Calculated properties

Cu2Al3 (P-3m1) | HSE06 | volume per atom: 14.8 Å³/atom
K2TlAsF6 (R3) | SevenNet-l3i5 (machine-learned potential) | volume per atom: 19.8 Å³/atom
CdInPS (R3m) | SG4 | volume per atom: 25.1 Å³/atom
AlScGe2O7 (C2) | SevenNet-l3i5 (machine-learned potential) | volume per atom: 11.7 Å³/atom
CaAuAl$_6$ (P4/mmm) | MACE-MPA-0 (machine-learned potential) | volume per atom: 20.0 Å³/atom
FrLiZnPo2 (I-4m2) | HISS | volume per atom: 34.5 Å³/atom
CaVZnF$_6$ (P312) | HSE06 | volume per atom: 13.5 Å³/atom
alpha-quartz silica | non-SCC DFTB (tight binding) | volume per atom: 12.3 Å³/atom [expt.: volume 12.57 Å³/atom (diffraction)]
KNa$_2$AuO$_2$ (Pnnm) | PBEsol | volume per atom: 17.9 Å³/atom [expt.: volume 18.71 Å³/atom (diffraction)]
K$_2$HSeI (P2$_1$/m) | TM | volume per atom: 31.7 Å³/atom
Sr$_2$Cu$_2$HgO$_2$Se$_2$ (I4/mmm) | r²SCAN+rVV10 | volume per atom: 18.5 Å³/atom
ordered VCoSi$_{0.75}$Ge$_{0.25}$ (P$\bar{4}$3m) | PBEsol | volume per atom: 13.0 Å³/atom
V$_6$Ga$_2$C (Immm) | HSE06 | volume per atom: 12.6 Å³/atom
β-mercuric iodide, 2 GPa | PBEsol+D3(BJ) (remark: doubtful) | volume per atom: 30.9 Å³/atom [expt.: HgI2 (Cmc21) at ambient pressure: volume 40.75 Å³/atom (diffraction)]
AgCuSn (Amm2) | r²SCAN+SOC | volume per atom: 18.6 Å³/atom
Hf$_4$CN$_2$ (I4/mmm) | r2SCAN | volume per atom: 13.6 Å³/atom
MgYCu$_3$Ag (R3m) | HSE06 | volume per atom: 17.1 Å³/atom
Mg$_3$Zn$_3$S$_5$Se (P3m1) | PET-OMAD-S (machine-learned potential) | volume per atom: 21.4 Å³/atom
Pt$_2$Al$_3$ (P$\bar{3}$m1) | PET-OMAD-S (machine-learned potential) | volume per atom: 15.9 Å³/atom
CsLiSnBr$_4$Cl$_2$ (C2) | HSE06 | volume per atom: 36.6 Å³/atom
L12 NbZn3 (Pm-3m) | r2SCAN | volume per atom: 14.9 Å³/atom [expt.: volume 15.22 Å³/atom (diffraction)]
Hf$_2$TiS$_5$Se (Cm), under uniaxial strain of +4.5% in the [100] direction | rVV10 | volume per atom: 22.8 Å³/atom
Ta$_2$Ti$_2$CN (Imm2) | PBEsol | volume per atom: 13.2 Å³/atom
HfTiN2 (P-3m1) | r2SCAN | volume per atom: 10.6 Å³/atom
ReMo$_2$S$_5$Te (Cm) | rev-vdW-DF2 | volume per atom: 19.3 Å³/atom
Pb$_3$Sn$_2$S$_3$Se$_2$ (R3m) | PBEsol | volume per atom: 25.9 Å³/atom
Mg$_2$SiSeS$_3$ (P1) | PET-OMAD-S (machine-learned potential) | volume per atom: 22.5 Å³/atom
YSc$_2$InN$_4$ (R3m) | MACE-MPA-0+D3(BJ) (machine-learned potential) | volume per atom: 12.4 Å³/atom
AgSbSe (Pnma) | PBEsol | volume per atom: 28.5 Å³/atom
Sr4TeSI2 (P2/m) | r2SCAN | volume per atom: 34.7 Å³/atom
AgCuIn$_4$ (P4/mmm) | r²SCAN+D3(BJ) | volume per atom: 21.9 Å³/atom
BaSrZnAg (F$\bar{4}$3m) | MS2 | volume per atom: 31.4 Å³/atom